r²SCAN predicts that the Co-Cr-Ga compound Co<sub>2</sub>CrGa [Fm-3m] (remark: without LO-TO splitting) has a top zone-centre optical mode of 265 cm⁻¹. r²SCAN gives Ag2TeO4 [C2/m] (remark: without LO-TO splitting) a top zone-centre optical mode of 689 cm⁻¹. r²SCAN gives strontium copper nitride (SrCuN) [Pnma] (remark: without LO-TO splitting) a top zone-centre optical mode of 768 cm⁻¹. r²SCAN predicts that Eu(SCN)2 [C2/c] (remark: without LO-TO splitting) has a top zone-centre optical mode of 2074 cm⁻¹. r²SCAN gives perovskite ScYO<sub>3</sub> (remark: without LO-TO splitting) a top zone-centre optical mode of 666 cm⁻¹. r2SCAN+U gives orthorhombic MnYO<sub>3</sub> [Pnma] (remark: without LO-TO splitting) a top zone-centre optical mode of 626 cm⁻¹. When it is measured, the highest zone-centre phonon is 617.3 cm⁻¹ (powder, polarized micro-Raman at room temperature). r2SCAN+U gives Fe<sub>4</sub>O<sub>16</sub>As<sub>3</sub> [P-43m] (remark: has imaginary modes; without LO-TO splitting) a top zone-centre optical mode of 880 cm⁻¹. r²SCAN gives NaBO<sub>4</sub>H<sub>4</sub> [P2<sub>1</sub>2<sub>1</sub>2<sub>1</sub>] (remark: without LO-TO splitting) a top zone-centre optical mode of 3749 cm⁻¹.